DFT results

compound	space group	case	functional	remark	calculated bandgap energy [eV]	measured
magnesium silicide Mg2Si3	Pnnm	-	HLE17	-	0.00	-
ordered In0.25Al0.75P0.25As0.75	Pmm2	ε = -2.4% along [001], all other strain components zero	DFT-HSE06	-	1.94	-
TiAgF6	Fm-3m	-	DFT-PBEsol	-	0.00	-
Fe-Co-Ga compound Fe2Co3Ga	C2/m	-	DFT (LDA)	-	0.00	-
1T-TiS2	P-3m1	+3% shear strain between [1-100] and [11-20]	v2-sregTM	-	0.00	TiS2 (P-3m1): band gap 0.3 eV (give or take 0.1, an indirect gap, at an unstated temperature, by angle-resolved photoemission, on a nearly stoichiometric sample)
InAlCl6	C2	+1.5% uniaxial strain along [100], other dimensions held	HSE06+D3	-	5.24	-
HgPb2SeTe2	I4/mmm	-	optB88-vdW+U	-	0.00	-
gallium bismuth sulfide GaBiS4	Cmmm	-	TPSS	-	0.00	-
magnesium indium boride MgInB4	P6/mmm	-	DFT-r2SCAN	-	0.00	-
titanium vanadium telluride Ti2VTe4	P-1	biaxial ε_∥ = +0.8%, (001) plane	DFT-PBEsol	-	0.00	-
PdS2O5	C2/c	-	DFT-HSE06	-	2.37	-
MnAlBSnO6	R3	at the lattice parameters of HgAlBSnO6	r2SCANh	doubtful: a control may not isolate what it is meant to, or may not be quite as described	2.72	-